DFT results

At the DFT-r2SCAN level, hcp Y (P63/mmc) shows an atomic volume of 33.5 Å³/atom. In experiments on it, the volume is 33.01 Å³/atom (diffraction).

At the rSCAN level, ordered PbSn2S1.5Se1.5 (No. 6) shows an atomic volume of 27.3 Å³/atom.

At the DFT-PBE level, MgGaInO4 (No. 160) shows a wavenumber of the lowest-lying optical phonon at the Brillouin zone centre (negative if imaginary) of 97.66 1/cm.

At the Buckingham (force field) level, titanium(IV) oxide (No. 62) shows a total energy with respect to the rutile-type structure of 343.8 meV/atom.

At the DFT-r2SCAN level, Hf2TiVO8 (Cm) (-2.25% uniaxial strain along [001]) shows an a of 12.67 angstrom, a b-axis length of 3.872 angstrom, a unit cell dimension c of 6.585 angstrom, a density of 6.226 g/cc, a mean nearest-neighbour (NN) spacing of 1.887 angstrom and a minimum first-shell distance around O of 1.666 angstrom.

According to DFT-PBEsol, Hg2Ge (No. 225) has a N(E) within ~0.2 eV of E_F of 0.369 states/eV per atom and a mean Fermi speed of 9.567 10⁵ m/s.

According to vdW-DF-C09, LaHfPt2 (Amm2) has an atomic volume of 21.0 Å³/atom.

At the DFT-PBEsol level, AlRe2 (No. 139) shows a wavenumber of the lowest-lying optical phonon at the Brillouin zone centre (negative if imaginary) of 206.6 1/cm.

According to DFT (LDA), GaBi (F-43m) (on the lattice of GaSb) (remark: doubtful) has a N(E) within ~0.2 eV of E_F of 0.076 states/eV per atom.

According to PBE+D3(BJ), SnSb2O6 (No. 146) (+0.5% uniaxial strain along [11-20]) has an energy relative to the unstrained structure of 0.032 meV/atom and a uniaxial stress σ (positive in tension) of 0.087 GPa.

According to DFT-PBE, ordered GaAs0.5Sb0.5 (No. 115) has a K_0 of 52 GPa.

According to rigid-ion Morse (force field), GeSi2O6 (No. 5) has an atomic volume of 13.7 Å³/atom.

According to rVV10, ordered Cd1.5Mg0.5SnO3 (No. 99) has a formation energy of -1.24 eV per atom.

According to DFT (LDA), SnCuO2 (No. 99) has an atomic volume of 14.6 Å³/atom.

According to r2SCAN+rVV10, RuMo3CN3 (No. 156) has an atomic volume of 10.1 Å³/atom.

According to PBE+D3(BJ), Cd2ZnCl6 (C2/m) (+1.6% biaxial strain in the (010) plane) has an a of 12.09 angstrom, a b-axis length of 3.717 angstrom, a unit cell dimension c of 10.61 angstrom, a density of 3.804 g/cc, a mean nearest-neighbour (NN) spacing of 2.559 angstrom and a minimum first-shell distance around Cd of 2.636 angstrom.

According to DFT (LDA), ordered Ta0.5Nb0.5Te2 (No. 164) (remark: doubtful: it includes the strain energy of another functional's geometry) has a formation energy of -0.39 eV per atom.

According to DFT-PBEsol, ordered Hf0.5Zr0.5GeO4 (No. 3) (+3.38% shear strain between [010] and [001]) (remark: doubtful) has a harmonic mean of the directional hole effective masses of 1.741 m0.

At the DFT-PBEsol level, InGaN2 (P3m1) (-1.5% uniaxial strain along [11-20]) shows an energy relative to the unstrained structure of 1.918 meV/atom and a uniaxial stress σ (positive in tension) of -3.000 GPa.

At the RPBE+D3 level, a two-dimensional structure of SnZnBr6 (+1% biaxial strain in its plane) shows an E_vac − E_VBM of 7.10 eV.

According to DFT-PBEsol, cubic Laves phase Zn2Zr (at 2.5 GPa) has a N(E) within ~0.2 eV of E_F of 1.251 states/eV per atom and a melting point of 1511 K. Experimentally, Zn2Zr (fcc, Fd-3m) at ambient pressure has a melting point of 1454 K.

According to CHGNet 0.3.0 (machine-learned potential), MnZrSr2O6 (No. 123) has an elastic tensor component C44 of 50.73 GPa, a VRH Poisson's ratio of 0.292, a longitudinal sound velocity v_l (polycrystalline) of 6.508 km/s, a speed of sound (shear waves, polycrystal) of 3.525 km/s and a θ_D from elastic constants of 493.9 K.

According to DFT-PBEsol, ZrTiN2 (P-6m2) (started as P-6m2) has a N(E) within ~0.2 eV of E_F of 0.279 states/eV per atom.

According to PBE+U, MnCo3SiO7 (No. 173) has a maximum spin magnetic moment on a single atom of 2.950 Bohr magnetons.

At the PET-MAD-S 1.6 (machine-learned potential) level, B2PN (No. 115) (at 2 GPa) shows a wavenumber of the lowest-lying optical phonon at the Brillouin zone centre (negative if imaginary) of 433.8 1/cm.

According to Vashishta (force field), orthorhombic tridymite (silicon(IV) oxide) (No. 20) (+3% uniaxial strain along [010]) has an atomic volume of 14.6 Å³/atom. Experiment gives unstrained SiO2 (C2221) a volume of 15.08 Å³/atom (diffraction).

According to DFT-PBE, barium dioxide (No. 65) (remark: doubtful: it relaxed to a cell whose proportions differ from the given one's by over 8%) has an energy difference ΔE with respect to the I4/mmm phase of 117.7 meV/atom.

At the PET-OMAD-S (machine-learned potential) level, Ca2AgSn (Amm2) (-0.8% uniaxial strain along [001]) shows an atomic volume of 27.0 Å³/atom.

According to DFT-PBE, a two-dimensional structure of chromium silicon tritelluride has an E_vac − E_VBM of 4.99 eV.

According to DFT-r2SCAN, a two-dimensional structure of MoW2S3Se3 (+1.2% uniaxial strain in its plane, at right angles to a shortest lattice vector) has a transverse in-plane strain ε_trans of -0.252 %.

At the DFT (LDA) level, Pb4SSeTe2 (C2/m) shows a formation energy of -0.46 eV per atom.

At the PBE0 level, zinc-blende SiGe (F-43m) (+1% biaxial strain in the (001) plane) shows a computed smallest direct gap of 3.180 eV.